Experiment gives WO3 (P-1) a band gap of 2.6 eV (δ (triclinic), before transition to ε phase near -40 C). According to G0W0@r2SCAN, delta-WO3 has a calculated band gap by G0W0 of 3.35 eV.
According to G0W0@r2SCAN, GaGeH3CO3 in P-31c, trigonal has a calculated band gap by G0W0 of 6.73 eV.
According to G0W0@r2SCAN, TiTeO5 in P2_1/c, monoclinic has a calculated band gap by G0W0 of 4.01 eV.
According to G0W0@r2SCAN, La5O2NS4 in C2/m, monoclinic has a calculated band gap by G0W0 of 2.39 eV.
At the G0W0@r2SCAN level, lutetium bismuth sulfide (LuBiS3) in C2/m, monoclinic shows a calculated band gap by G0W0 of 2.61 eV.
According to G0W0@r2SCAN, chalcopyrite BeSiAs2 has a calculated band gap by G0W0 of 1.91 eV.
At the G0W0@r2SCAN level, Ga6SnO10F2 in C2/m, monoclinic shows a calculated band gap by G0W0 of 4.62 eV.
At the G0W0@r2SCAN level, PbTeO4 in C2/c, monoclinic shows a calculated band gap by G0W0 of 3.81 eV.
In experiments on GaAl3O6 (alloy, R-3c), the band gap is 7.88 eV (film, XPS energy-loss onset). According to G0W0@r2SCAN, GaAl3O6 in R3 has a calculated band gap by G0W0 of 8.12 eV.
At the G0W0@r2SCAN level, NaPrTe2 in R-3m (remark: 4f levels left out) shows a calculated band gap by G0W0 of 2.35 eV.
At the G0W0@r2SCAN level, Cs6ZnSb2Te in R-3m shows a calculated band gap by G0W0 of 2.14 eV.
According to G0W0@r2SCAN, Sr2TeBr2 in P-3m1, trigonal has a calculated band gap by G0W0 of 4.86 eV.
At the G0W0@r2SCAN level, La2MgZrO6 in P21/c (against: GaAs) shows a calculated band gap by G0W0 of 7.16 eV.
At the G0W0@r2SCAN level, RbLiBa2Th4CO3F12 in C2/m, monoclinic shows a calculated band gap by G0W0 of 3.85 eV.
According to G0W0@r2SCAN, indium gallium fluoride (InGaF6) in R-3, rhombohedral has a calculated band gap by G0W0 of 9.19 eV.
According to G0W0@r2SCAN, bismuth scandium oxide (BiScO4) in P-1, triclinic has a calculated band gap by G0W0 of 2.29 eV.